Computed values

Ru₃Zn in Pmmm, no. 47 was studied in r²SCAN+SOC, where its volume per atom equals 13.5 A^3/atom.

Si2CGe in Fmm2 (-1.6% uniaxial strain along [001]) was studied in r2SCAN, where its volume per atom equals 16.2 A^3/atom.

Within PBEsol, KMgP in P4/nmm, no. 129 is found to have a volume per atom of 24.5 A^3/atom.

Within HSE06, BiLa₄Sb₃Y₄ in I4mm, no. 107 is found to have a volume per atom of 31.5 A^3/atom.

Within HSE06, CdIn₂O₆Zn₂ in R3m, no. 160 (biaxially strained by -3% in the (11-20) plane) is found to have a volume per atom of 13.1 A^3/atom.

Within r²SCAN+D4, pyrite-type O₂Si (at 6 gigapascals) is found to have a volume per atom of 7.1 A^3/atom. In experiments on O2Si (P3221) at ambient pressure, the volume is 12.55 Å³/atom (diffraction).

ordered Sn₀.₄₃₇₅Ge₀.₅₆₂₅ in P3m1, no. 156 was studied in PBEsol, where its volume per atom equals 27.9 A^3/atom.

Within r²SCAN+rVV10, B₇N₄P₃ in I-4m2, no. 119 is found to have a volume per atom of 8.1 A^3/atom.

Within PBEsol, As₂Cd in I4₁22, no. 98 is found to have a volume per atom of 24.7 A^3/atom.

Within r2SCAN, AlGaInP₃ in Cc, no. 9 is found to have a volume per atom of 22.0 A^3/atom.

Within HISS, Mn3Ga in Fm-3m is found to have a volume per atom of 16.5 A^3/atom.

Within PET-OMat-S (machine-learned potential), PdZr₂ in Fmmm, no. 69 is found to have a volume per atom of 20.1 A^3/atom. In experiments on PdZr2 (I4/mmm), the volume is 19.87 Å³/atom (diffraction).